Formula  Space group  Case  experiment  Functional  Volume [Å³ per atom]
Ga4Al3Sb2As5  R3m  -  -  DFT-PBEsol  25
C10H16N4O4  P21/c  -  volume = 9.65 Å³/atom (diffraction)  rev-vdW-DF2  9
B2 VRu  Pm-3m  -  volume = 13.37 Å³/atom (diffraction)  DFT-r2SCAN  13
Hf2Ni3Si4  P-3m1, trigonal  -  -  DFT-r2SCAN  15
CsPbBr3  P4/mbm  -3% uniaxial strain along [100]  unstrained CsPbBr3 (Pnma): volume = 39.83 Å³/atom (diffraction)  DFT-r2SCAN  40
V3Co2Pt  P4/mmm  -  -  MACE-MPA-0 (machine-learned potential)  13
Cs2AuH5  I4mm, tetragonal  -  -  optB88-vdW  22
ordered In0.125Ga0.375Al0.5As  C2, monoclinic  at 1.5 GPa  -  DFT-PBEsol  23
Mg2HfGeO6  R3, rhombohedral  R3 order with 23% unlike pairs  -  DFT-r2SCAN  10
KFeSe2  C2/c  +0.75% biaxial strain in the (001) plane  -  DFT-r2SCAN  28
V4W5  I4/mmm  -  -  DFT-PBEsol  14
Ni4Pt5Cu  P4/mmm, tetragonal  -  -  DFT-r2SCAN  13